According to RPBE, a 2D form of ReSTe (keeping the NbSTe lattice) (remark: doubtful) has a maximum site-projected spin moment of 0.050 Bohr magnetons.
At the DFT (r2SCAN) level, F12NaRb2V3 (R-3m, rhombohedral) shows a maximum site-projected spin moment of 1.890 Bohr magnetons.
According to DFT-PBE, Mg8Fe3Sn (P63cm) has a maximum site-projected spin moment of 2.330 Bohr magnetons.
According to PBE+U, NaCrSe2 (R-3m) has a maximum site-projected spin moment of 3.308 Bohr magnetons. When it is measured, the ordered moment is 2.3 μB (for Cr, neutron diffraction).
At the HSEsol level, BrMn2P (Cm, monoclinic) (uniaxial strain ε = +1% along [100]) shows a maximum site-projected spin moment of 4.171 Bohr magnetons.
According to DFT (r2SCAN), AgCu3V4O12 (Immm) has a maximum site-projected spin moment of 0.780 Bohr magnetons.
According to PBE+U, FeNO4 (Cmcm, orthorhombic) has a maximum site-projected spin moment of 4.280 Bohr magnetons.
According to DFT (r2SCAN), As2MnO9Sr2 (C2/c, monoclinic) has a maximum site-projected spin moment of 2.880 Bohr magnetons.
At the DFT (r2SCAN) level, CuK2O7V2 (P-421m, tetragonal) shows a maximum site-projected spin moment of 0.640 Bohr magnetons.
According to DFT (LDA), CdMn2O6Si (P-3m1, trigonal) (remark: not the ground state) has a maximum site-projected spin moment of 3.809 Bohr magnetons.
At the PBE+U level, F12Fe3Sb (Im-3m, cubic) shows a maximum site-projected spin moment of 4.430 Bohr magnetons.
At the DFT (r2SCAN) level, NaYMn6O8 (R3) shows a maximum site-projected spin moment of 4.290 Bohr magnetons.
According to DFT-PBEsol, ilmenite-type MnO3Sn (R-3, rhombohedral) (remark: not the ground state) has a maximum site-projected spin moment of 4.436 Bohr magnetons.
At the rSCAN level, Li2Mn3O8Sb (C2/m, monoclinic) shows a maximum site-projected spin moment of 3.721 Bohr magnetons.
According to vdW-DF-cx, NaMnBi (P4/nmm) (-1.5% biaxial strain in the (110) plane) has a maximum site-projected spin moment of 4.137 Bohr magnetons. When unstrained NaMnBi (P4/nmm) is measured, the ordered moment is 4.5 μB (powder, for Mn, 16 K, neutron diffraction).
At the RPBE+D3 level, CeZn5 (P6/mmm, hexagonal) (ε_biax = -1.2% in the (11-20) plane) shows a maximum site-projected spin moment of 0.651 Bohr magnetons.
At the DFT-PBE level, Li5O9P2V (I4/mcm, tetragonal) (ε_biax = +1% in the (100) plane) shows a maximum site-projected spin moment of 1.843 Bohr magnetons, a strain energy of 0.777 meV/atom and a half-trace of the in-plane stress tensor (compression negative) of 1.637 GPa.
According to PBE+U, BiCoO3 (Pnma, orthorhombic) has a maximum site-projected spin moment of 2.950 Bohr magnetons. In experiments on BiCoO3 (tetragonal, P4mm), the ordered moment is 2.93 μB (for Co, 300 K).
According to DFT-PBEsol, CaMnSb2 (I4/mmm, tetragonal) (under 8 GPa pressure) has a maximum site-projected spin moment of 3.132 Bohr magnetons.
At the DFT (LDA) level, Cl3CsMn (R-3m, rhombohedral) (remark: not the ground state) shows a maximum site-projected spin moment of 4.740 Bohr magnetons.
According to PW91, CuCrO2 (C2/m) has a maximum site-projected spin moment of 2.687 Bohr magnetons. In the lab, CuCrO2 (R-3m) shows an ordered moment of 2.8 μB (for Cr, give or take 0.2, the largest moment of an elliptical helix, at 5 K, by neutron diffraction, on a single crystal).
At the DFT-PBE level, Mn3Si8Ti3 (Pmm2, orthorhombic) shows a maximum site-projected spin moment of 1.490 Bohr magnetons.
At the HSEsol level, Fe2LuO4 (R-3m, rhombohedral) (moments aligned ferromagnetically) shows a maximum site-projected spin moment of 3.721 Bohr magnetons.
According to PBE+U, cubic F3Fe (Pm-3m, cubic) (ε_biax = +1.6% in the (001) plane) has a maximum site-projected spin moment of 4.481 Bohr magnetons, a strain energy of 4.757 meV/atom and a half-trace of the in-plane stress tensor (compression negative) of 3.872 GPa. Measurements on unstrained F3Fe (pyrochlore, Fd-3m) find an ordered moment of 3.32 μB (for Fe, neutron diffraction).
According to vdW-DF-cx, C2MnNiO6 (R-3, rhombohedral) (keeping the CoNiC2O6 lattice) has a maximum site-projected spin moment of 4.454 Bohr magnetons.
At the DFT-PBE level, SeV (Cmcm, orthorhombic) (under 8 GPa pressure) shows a maximum site-projected spin moment of 1.877 Bohr magnetons.
At the DFT-PBE level, BCu2NiPd3 (Fd-3m, cubic) shows a maximum site-projected spin moment of 0.000 Bohr magnetons.
According to PBEsol+U, BaMnO6SrW (F-43m, cubic) has a maximum site-projected spin moment of 4.481 Bohr magnetons.
At the hybrid DFT (HSE06) level, BiO6Pb2V (P4/mmm, tetragonal) (remark: not the ground state) shows a maximum site-projected spin moment of 1.012 Bohr magnetons.
According to DFT (r2SCAN), CoLi2NiO4 (Imma, orthorhombic) has a maximum site-projected spin moment of 1.090 Bohr magnetons.
According to DFT (r2SCAN), MnO3Zr (R3c, rhombohedral) (remark: not the ground state) has a maximum site-projected spin moment of 4.496 Bohr magnetons.
At the rVV10 level, CdCu2O4Sn (P4mm, tetragonal) (remark: doubtful) shows a maximum site-projected spin moment of 0.124 Bohr magnetons.